Calculated properties

Task: estimate the PBEsol result for wurtzite GaN with 12.5% Sr and 12.5% Zr on the cation sublattice (stress-free, one quasi-random Ga36Sr6Zr6N48 cell) (remark: not checked against measurements).
Answer: unit-cell dimension a 3.336 Å and cell length c 5.318 Å

Q: What does PBEsol give for w-Al0.83Sc0.17N:La with La at 8.33% of cation sites (stress-free, one quasi-random Al36Sc8La4N48 cell) (remark: not checked against measurements)?
A: The unit-cell dimension a is 3.262 Å and the cell length c is 5.079 Å.

Task: estimate the PBEsol result for polar o-HfO2 with 6.25% of the cations replaced by Sr and 3.12% of the O sites left vacant as compensation ((001) film at 0% biaxial strain, one quasi-random Hf30Sr2O62 cell) (remark: not checked against measurements).
Answer: unit-cell dimension a 5.254 Å, b-axis lattice parameter 5.023 Å and cell length c 5.093 Å

Task: estimate the r²SCAN+rVV10 result for rock salt-type AlN:Ga (16.7% of cations) (stress-free, one quasi-random Al40Ga8N48 cell).
Answer: unit-cell dimension a 4.066 Å

Task: estimate the r2SCAN result for IrLaSi3 [I4mm].
Answer: length of lattice vector a 4.287 Å and cell length c 9.874 Å
As measured, IrLaSi3 (I4mm) has a = 4.282, c = 9.839 Å.

Q: What does HSE06 give for wurtzite AlN with 4.17% Mg and 4.17% Ti on the cation sublattice (stress-free, one quasi-random Al44Mg2Ti2N48 cell) (remark: not checked against measurements)?
A: The unit-cell dimension a is 3.125 Å and the cell length c is 4.976 Å.

Task: estimate the PBEsol result for Ga2La [P6/mmm] (remark: the lattice has imaginary phonons at 295 K in one or more functionals).
Answer: length of lattice vector a 4.275 Å and cell length c 4.377 Å
Measurements on Ga2La (P6/mmm) find a = 4.329 Å (hexagonal).

Q: What does PBEsol give for rocksalt-phase GaN, O on 12.5% of anion sites, compensating cation vacancies on 4.17% of cation sites (stress-free, Ga46N42O6 cell) (remark: not checked against measurements)?
A: The unit-cell dimension a is 4.231 Å.

Q: What does RPBE give for V3B4 [Immm]?
A: The length of lattice vector a is 2.994 Å, the unit-cell parameter b is 3.0602 Å and the cell length c is 13.2782 Å.
In the lab, V3B4 (Immm) shows a = 2.986, b = 3.03, c = 13.18 Å (diffraction, on the paper's own axes).

Q: What does r²SCAN+rVV10 give for wurtzite GaN with 25% Ca and 25% Hf on the cation sublattice (stress-free, one quasi-random Ga24Ca12Hf12N48 cell) (remark: not checked against measurements)?
A: The unit-cell dimension a is 3.450 Å and the cell length c is 5.283 Å.

Q: What does PBEsol give for layered h-GaN (constrained to planar sheets) (clamped to the wurtzite phase's (0001) plane at -2% biaxial strain) (remark: not checked against measurements)?
A: The unit-cell dimension a is 3.119 Å and the cell length c is 5.307 Å.

Q: What does r²SCAN+rVV10 give for the 8-formula-unit perovskite SrTiO3 cell containing 2 Nb in place of Ti and 1 vacant Sr site (lowest arrangement found, stress-free, space group P2, pseudocubic axes a ≤ b ≤ c) (remark: not checked against measurements)?
A: The length of lattice vector a is 3.891 Å, the unit cell parameter b is 3.900 Å, the unit-cell dimension c is 3.948 Å, the V/Z is 59.90 Å3, the mean metal–anion–metal bridging angle between octahedra is 169.9 degrees and the largest cell-angle deviation Δθ_max from 90° is 0.1 degrees.

Q: What does r2SCAN give for a random bcc Mo0.833Re0.167 alloy?
A: The a-axis length is 3.141 Å, the average Mo-Mo bond length is 2.720 Å, the average molybdenum-rhenium bond length is 2.719 Å and the average Re-Re bond length is 2.730 Å.

Task: estimate the r2SCAN result for polar orthorhombic (Pca21) ZrO2 with Al on 12.5% of the cation sites, Si on 6.25% of the cation sites and compensating vacancies on 3.12% of the O sites (stress-free, one quasi-random Zr26Al4Si2O62 cell) (remark: not checked against measurements; the polar phase is strongly distorted).
Answer: unit-cell dimension a 5.297 Å, b-axis lattice parameter 5.013 Å and cell length c 5.042 Å

Q: What does r²SCAN+rVV10 give for w-Al0.67Sc0.33N:Y with Y at 16.7% of cation sites ((0001) film at -2% biaxial strain, one quasi-random Al24Sc16Y8N48 cell) (remark: not checked against measurements)?
A: The unit-cell dimension a is 3.336 Å and the cell length c is 5.156 Å.

Task: estimate the r²SCAN+rVV10 result for zinc blende Al0.67Sc0.33N with Ti on 2.08% of the cation sites and C on 2.08% of the anion sites (stress-free, one quasi-random Al31Sc16TiCN47 cell) (remark: not checked against measurements).
Answer: unit-cell dimension a 4.540 Å

Q: What does LDA give for h-BN-like AlN with 83.3% Ga substitution on the cation sublattice, layers constrained to be planar (stress-free, one quasi-random Ga40Al8N48 cell)?
A: The unit-cell dimension a is 3.277 Å and the cell length c is 4.586 Å.

Task: estimate the RPBE result for Au5Sr [P6/mmm].
Answer: length of lattice vector a 5.7864 Å and cell length c 4.691 Å
Experimentally, it has a = 5.627, c = 4.616 Å (diffraction).

Q: What does r2SCAN give for LaRhGe3 [I4mm]?
A: The length of lattice vector a is 4.438 Å and the cell length c is 10.081 Å.
As measured, LaRhGe3 (I4mm) has a = 4.419, c = 10.049 Å (body-centred tetragonal, non-centrosymmetric, 300 K, powder XRD).

Q: What does r²SCAN+rVV10 give for polar o-HfO2 with 6.25% of the cations replaced by In and 1.56% of the O sites left vacant as compensation ((111) film at +2% biaxial strain, one quasi-random Hf30In2O63 cell) (remark: not checked against measurements)?
A: The unit-cell dimension a is 5.286 Å, the b-axis lattice parameter is 5.069 Å and the cell length c is 5.088 Å.

Q: What does PBEsol give for molybdenum disilicide [I4/mmm] (C11b structure, under a constant hydrostatic pressure of 8 GPa)?
A: The length of lattice vector a is 3.153 Å and the cell length c is 7.748 Å.
Measurements on MoSi2 (tetragonal, I4/mmm) at ambient pressure find a = 3.2, c = 7.8 Å.

Q: What does RPBE give for rock-salt niobium monocarbide?
A: The length of lattice vector a is 4.504 Å.
In the lab, it shows a = 4.46 Å (fcc, pyrolytic deposit).

Task: estimate the r2SCAN result for Ga3Zr2 [Fdd2] (axes c < a < b).
Answer: length of lattice vector a 9.457 Å, unit-cell parameter b 13.808 Å and cell length c 5.498 Å
Experimentally, Ga3Zr2 (Fdd2) has a = 9.444, b = 13.755, c = 5.497 Å (diffraction, on the paper's own axes).

Q: What does r²SCAN+rVV10 give for polar o-HfO2 with 6.25% of the cations replaced by Ca and 3.12% of the O sites left vacant as compensation ((111) film at +2% biaxial strain, one quasi-random Hf30Ca2O62 cell) (remark: not checked against measurements)?
A: The unit-cell dimension a is 5.279 Å, the b-axis lattice parameter is 5.065 Å and the cell length c is 5.117 Å.

Task: estimate the PBEsol result for rutile TiO2 with 2 Al for Ti and 1 O vacancy in 16 formula units (lowest arrangement found, (110) film clamped to the lattice of MoO2, space group P1, the ideal rutile cell's axes a ≤ b) (remark: not checked against measurements; the rutile cell can't hold a distortion that may lower it; for one orientation of the dopants).
Answer: length of lattice vector a 4.753 Å, unit cell parameter b 4.755 Å, unit-cell dimension c 2.773 Å, V/Z 31.33 Å3 and largest cell-angle deviation Δθ_max from 90° 1.1 degrees

Q: What does r²SCAN+rVV10 give for wurtzite GaN with 25% Mg and 25% Hf on the cation sublattice (stress-free, one quasi-random Ga24Mg12Hf12N48 cell) (remark: not checked against measurements)?
A: The unit-cell dimension a is 3.338 Å and the cell length c is 5.186 Å.

Q: What does LDA give for oxygen-deficient Al-doped rutile TiO2 (2 Ti-site Al and 1 O vacancy in 8 f.u.) (lowest arrangement found, (110) film strained 50% of the way to the lattice of IrO2, space group Cm, the ideal rutile cell's axes a ≤ b) (remark: not checked against measurements)?
A: The length of lattice vector a is 4.459 Å, the unit cell parameter b is 4.459 Å, the unit-cell dimension c is 3.034 Å, the V/Z is 30.15 Å3 and the largest cell-angle deviation Δθ_max from 90° is 1.4 degrees.

Q: What does r2SCAN give for LiIn [Fd-3m] (remark: the lattice has imaginary phonons at 295 K in one or more functionals)?
A: The length of lattice vector a is 6.828 Å.
When it is measured, a = 6.793 Å (NaTl type, 300 K).

Q: What does LDA give for rutile TiO2 with 1 Ti replaced by Al and 1 by Ta in a supercell of 8 formula units (lowest arrangement found, (101) film clamped to the lattice of MoO2, space group P1, the ideal rutile cell's axes) (remark: not checked against measurements; for one orientation of the dopants)?
A: The length of lattice vector a is 4.587 Å, the unit cell parameter b is 4.814 Å, the unit-cell dimension c is 2.900 Å, the V/Z is 31.98 Å3 and the largest cell-angle deviation Δθ_max from 90° is 2.9 degrees.

Q: What does r²SCAN+rVV10 give for wurtzite GaN with Ca on 8.33% of the cation sites and Hf on 8.33% of the cation sites ((0001) film at +2% biaxial strain, one quasi-random Ga40Ca4Hf4N48 cell) (remark: not checked against measurements)?
A: The unit-cell dimension a is 3.328 Å and the cell length c is 5.147 Å.

Q: What does r²SCAN+rVV10 give for perovskite SrTiO3 with 1 Sr replaced by Ba in a supercell of 4 formula units (stress-free, space group Pm, pseudocubic axes a ≤ b ≤ c) (remark: not checked against measurements; a lower form of the perovskite cell exists)?
A: The length of lattice vector a is 3.917 Å, the unit cell parameter b is 3.928 Å, the unit-cell dimension c is 3.928 Å, the V/Z is 60.43 Å3, the mean metal–anion–metal bridging angle between octahedra is 175.4 degrees and the largest cell-angle deviation Δθ_max from 90° is 0.1 degrees.

Q: What does LDA give for wurtzite AlN with 16.7% Mg and 16.7% Zr on the cation sublattice ((0001) film at -1% biaxial strain, one quasi-random Al32Mg8Zr8N48 cell) (remark: not checked against measurements)?
A: The unit-cell dimension a is 3.194 Å and the cell length c is 5.042 Å.